## monoclinic SnNb2O6 (C2/c), geometry: r2SCAN
GLLB-SC results
computed band gap: 2.63 eV
expt.: band gap 2.3 eV

## trigonal Cs3Sb2Br9 (P-3m1)
r²SCAN0 results
computed band gap: 3.26 eV
expt.: band gap 2.36 eV (trigonal)

## ilmenite NaBiO3 (R-3)
HSE06, corrected for spin-orbit coupling results
computed band gap: 2.81 eV
expt.: band gap 2.6 eV

## orthorhombic VOCl (Pmmn)
r²SCAN+rVV10 results
computed band gap: 0.86 eV
expt.: band gap 2.0 eV (orthorhombic layered oxyhalide (FeOCl type), optical absorption)

## tephroite (Mn2SiO4)
hybrid DFT (HSE06) results
computed band gap: 3.78 eV

## monoclinic RbAuI3 (C2/m)
r²SCAN+rVV10 results
computed band gap: 0.58 eV
expt.: band gap 1.11 eV (distorted double perovskite, monoclinic, powder absorption spectroscopy)

## PbB4O7 (Pmn21)
HSE06, corrected for spin-orbit coupling results
computed band gap: 5.06 eV

## cubic SiB6
r²SCAN+D4 results
computed band gap: 0.12 eV
expt.: SiB6 (Pnnm): band gap 0.5 eV (approximate)

## chalcopyrite AgAlS2, geometry: r2SCAN
an optimally tuned hybrid with spin-orbit coupling results
computed band gap: 3.83 eV
expt.: band gap 3.13 eV (single crystal, room-temperature gap)

## orthorhombic As2O5 (P212121)
r²SCAN+D3 results
computed band gap: 2.65 eV

## tetragonal Na3SbS4 (P-421c)
r²SCANh results
computed band gap: 3.15 eV

## NbFeSb half-Heusler
HSE06+D3 results
computed band gap: 1.26 eV
expt.: band gap 0.41 eV (room-temperature FTIR reflectance)

## LuCd4O(BO3)3 (Cm)
hybrid DFT (HSE06) results
computed band gap: 3.70 eV

## BaEr2ZnO5 (Pnma)
HSEsol results
remark: 4f levels left out
computed band gap: 4.67 eV

## CaTaO2N (Pmc21), on the r2SCAN structure
G0W0@PBE results
computed band gap: 2.75 eV
expt.: CaTaO2N (perovskite, Pnma): band gap 2.4 eV

## m-HfO2
hybrid DFT (HSE06) results
computed band gap: 5.72 eV
expt.: band gap 5.8 eV (monoclinic)

## TlAsSe2 (P21/c)
DFT (PBE) results
computed band gap: 1.21 eV

## wurtzite InN
r²SCANh results
computed band gap: 0.62 eV
expt.: band gap 0.7 eV (wurtzite, 298 K, approximate)

## triclinic CsCuS6 (P-1)
LAK results
computed band gap: 1.22 eV
expt.: band gap 2.2 eV

## orthorhombic KVO3 (Pbcm)
DFT (r2SCAN) results
computed band gap: 3.42 eV
expt.: band gap 3.1 eV (powder, 295 K, diffuse reflectance)

## orthorhombic GeS (Pnma)
PBE0 results
computed band gap: 2.36 eV
expt.: band gap 1.65 eV (orthorhombic, direct)

## tetragonal CsPb2Br5 (I4/mcm)
r²SCAN+rVV10, corrected for spin-orbit coupling results
computed band gap: 2.80 eV
expt.: optical gap 3.8 eV (powder, diffuse reflectance onset)

## FeAl2O4 spinel
DFT (r2SCAN) results
computed band gap: 0.80 eV

## rhombohedral CsGeI3
PBE0 results
computed band gap: 2.05 eV
expt.: band gap 1.51 eV (20 K, band-edge photoluminescence peak)

## c-Zr3N4, geometry: r2SCAN
HISS results
computed band gap: 2.06 eV
expt.: band gap 1.6 eV (cubic Th3P4 type, direct; spectroscopy combined with theory, soft X-ray spectroscopy)

## K2Mn(SO4)2·2H2O (P-1), on the r2SCAN+U structure
hybrid DFT (HSE06) results
computed band gap: 5.90 eV

## NaYTe4O10 (P42/nbc), on the r2SCAN structure
LC-ωPBE results
computed band gap: 9.68 eV

## tetragonal PbTiO3
B3LYP results
remark: it relaxed far from the starting structure
computed band gap: 3.76 eV

## alpha-Li2IrO3 (C2/m)
hybrid DFT (HSE06) results
computed band gap: 1.17 eV
expt.: band gap 0.34 eV (optical conductivity onset)

## orthorhombic Ba3Ho2P4S16 (Pbcn), geometry: r2SCAN
DD-r²SCANH results
remark: 4f levels left out
computed band gap: 4.09 eV

## monoclinic Bi7O5F11 (C2)
B3LYP results
remark: it relaxed far from the starting structure
computed band gap: 5.62 eV
expt.: band gap 4.05 eV (UV-vis diffuse reflectance)

## defect chalcopyrite ZnIn2Te4, structure from r2SCAN with the rVV10 vdW correction
HISS results
computed band gap: 2.02 eV
expt.: band gap 1.4 eV (roughly, a direct gap, at an unstated temperature, by optical absorption)